Calculations on rhombohedral HgTl$_{4}$P$_{4}$Te [R3m] with MACE-MPA-0 (machine-learned potential) yield a compression modulus of 49 GPa. Calculations on monoclinic La$_{3}$Au$_{2}$Si$_{4}$ [C2/m] with vdW-DF-cx yield a density of electronic states g(E) within roughly 0.2 eV on either side of the Fermi level of 0.467 states/eV per atom. With DFT (r2SCAN), we obtain for monoclinic Rb$_{2}$TlTb$_{3}$S$_{6}$ [C2/m] (external pressure of 0.5 GPa) a max. atomic spin moment m$_{s}$ of 5.809 Bohr magnetons. With DFT-PBEsol, we obtain for trigonal Ce$_{2}$TiO$_{6}$ [P$\bar{3}$m1] a volumetric mass density of 6.620 g/cm³, an average distance from each atom to its closest neighbor of 2.160 Å, a length of lattice vector a of 3.757 Å, a unit-cell edge length c of 8.701 Å and a mean distance between the titanium site and the 8 closest atoms of 2.153 Å. With DFT-PBEsol, we obtain for tetragonal NaMnAs$_{2}$ [I4/mmm] (external pressure of 1.5 GPa) a density of electronic states g(E) within roughly 0.2 eV on either side of the Fermi level of 0.420 states/eV per atom and a max. atomic spin moment m$_{s}$ of 2.375 Bohr magnetons. With PET-OMAD-S (machine-learned potential), we obtain for rhombohedral HfNb$_{3}$O$_{8}$ [R$\bar{3}$m] (-1% (0001) biaxial strain) a strain energy E$_{s}$ of 2.082 meV atom⁻¹ and a ⟨σ$_{∥}$⟩ (tension positive) of -3.348 GPa. With DFT (r2SCAN), we obtain for orthorhombic AgCuAu$_{2}$Sn$_{2}$ [Immm] a longest Cu bond length in the first coordination shell of 3.040 Å. Calculations on rhombohedral Sn$_{3}$GeSe$_{4}$ [R3m] with DFT-PBEsol yield a calculated band-gap energy of 0.0 eV. Calculations on rhombohedral RaCrF$_{6}$ [R$\bar{3}$m] with DFT (r2SCAN) yield a magnetic moment per atom of 0.2 μ_B/atom. Calculations on SrCoPdO6 [P-31m] (+2% uniaxial strain along [0001]) with DFT-PBEsol (remark: doubtful) yield a strain energy E$_{s}$ of 1.138 meV atom⁻¹ and a stress along the uniaxial loading direction (positive for tension) of 1.653 GPa. With hybrid DFT (HSE06), we obtain for orthorhombic Y$_{2}$Ga$_{4}$ScAlN$_{8}$ [Amm2] (-3% strain applied along the [001] axis) an E$_{onset}$ (α = 10 μm⁻¹) of 4.232 eV, a reflectivity R(λ = 589 nm) of 16.77 %, a refractive index n (λ = 589 nm) of 2.387, an optical extinction coefficient at a wavelength of 589 nm of 0.000, a refractive index n (λ = 193 nm) of 2.781 and an optical extinction coefficient at a wavelength of 193 nm of 1.560. Calculations on Na2NiO2 [Immm] (-1% biaxial strain in the (100) plane) with DFT (r2SCAN) yield a volume per atom of 12 A^3/atom. In the lab, unstrained Na2NiO2 (Cmc21) shows a volume of 11.84 Å³/atom (diffraction).